Compound  Symmetry  Functional  Volume [Å³ per atom]  experiment
ZnSe  -  r²SCAN+rVV10  22  volume = 22.55 Å³/atom (diffraction)
tetragonal CuCd$_2$GaTe$_4$  I$\bar{4}$2m  DFT (r2SCAN)  31  -
(ClOF2)(PF6)  Pna21  r²SCAN+rVV10  13  -
half-Heusler ZrPdPb  F$\bar{4}$3m  DFT (r2SCAN)  22  -
tetragonal ScNi$_2$Si$_3$  I4/mmm  DFT (r2SCAN)  14  -
orthorhombic Ca$_2$Au$_4$Ga$_3$  Cmce  DFT (r2SCAN)  20  -
Ti6Ga2N  P4/mmm  DFT (r2SCAN)  15  -
NaPr2RuO6  P21/c  r²SCAN+rVV10  13  volume = 12.89 Å³/atom (diffraction)
Tm2In3  P4/m  DFT (r2SCAN)  25  -
orthorhombic GdCo$_2$B$_6$  Immm  DFT (r2SCAN)  9  -
orthorhombic MnPd$_2$  Pnma  DFT (r2SCAN)  15  -
tetragonal La$_2$Ni$_4$AlSi$_3$  P4mm  DFT (r2SCAN)  17  -